MnGa2Se4 (I-4), spins up-up-down-down by DFT-PBEsol -> largest on-site spin moment 4.154 μB, energy relative to the ferromagnetically initialized state -7.258 meV per Mn atom; vs measured: MnGa2Se4 (I-4): ordered moment 4.8 μB (for Mn, neutron powder diffraction at 4.2 and 3 K)
tetragonal rutile vanadium dioxide, ↑↑↓↓ spin order by DFT-PBEsol -> largest on-site spin moment 0.693 μB, total energy difference ΔE relative to the FM-initialised state 46.01 meV per V atom, D(E) averaged from about 0.4 eV below to about 0.4 eV above EF 0.725 states/eV per atom
Cs2PuCl6 (dicesium hexachloroplutonate) (#164) by DFT-r2SCAN -> largest on-site spin moment 3.850 μB
TiFeSe2F2 (Pm) by DFT-HSE06 -> largest on-site spin moment 3.531 μB
MnMgTeO6 (#149), at 2 GPa by DD-r²SCANH (remark: not the ground state) -> largest on-site spin moment 2.901 μB
hexagonal triuranium octoxide by TASK -> largest on-site spin moment 0.815 μB
VCrF6 (#148) by DFT-r2SCAN -> largest on-site spin moment 2.901 μB
thortveitite-type manganese pyrovanadate, biaxially strained by -2.4% in the (001) plane, cell otherwise fixed by DFT-r2SCAN -> largest on-site spin moment 4.041 μB, E(ε) − E(0) 11.13 meV/atom, ⟨σ∥⟩ (tension positive) -6.381 GPa; vs measured: unstrained Mn2V2O7 (alpha, triclinic, P-1): ordered moment 5.19 μB (single crystal, for Mn, 4 K, single-crystal neutron diffraction refinement)
thortveitite-type cobalt pyrophosphate, UUD spin structure by DFT-HSE06 -> largest on-site spin moment 2.755 μB
VBr2I (#40), ↑↑↓↓ spin order by rev-vdW-DF2 -> largest on-site spin moment 1.789 μB, total energy difference ΔE relative to the FM-initialised state 16.96 meV per V atom, D(E) averaged from about 0.4 eV below to about 0.4 eV above EF 0.718 states/eV per atom
CuCo4Zr (#216), noncoplanar tetrahedral spin state by DFT-PBEsol -> largest on-site spin moment 0.253 μB, energy relative to the state initialized with parallel spins 60.77 meV per Co atom
Ca2CoCuO4 (Cmmm) by DFT-r2SCAN (remark: doubtful) -> largest on-site spin moment 2.415 μB, D(E) averaged from about 0.4 eV below to about 0.4 eV above EF 0.587 states/eV per atom, spin polarisation of the electronic states near the Fermi level -59.42 %
FeF2 (iron(II) fluoride) (#139) by DFT-r2SCAN -> largest on-site spin moment 3.573 μB; vs measured: FeF2 (P42/mnm): ordered moment 4.05 μB (for Fe, at a low temperature)
RhCoCuF6 (#149), UUD spin structure by DFT-PBEsol -> largest on-site spin moment 2.618 μB, energy relative to the state initialized with parallel spins -1.176 meV per Co atom
H4MnAs3NS6 (#146), biaxially strained by +2.25% in the (0001) plane, cell otherwise fixed by DFT-PBEsol -> largest on-site spin moment 4.196 μB, E(ε) − E(0) 4.006 meV/atom, ⟨σ∥⟩ (tension positive) 1.568 GPa
ZnCoSr2O2S2 (#156) by DFT-HSE06 -> largest on-site spin moment 2.589 μB, median of the optical transition energies 8.329 eV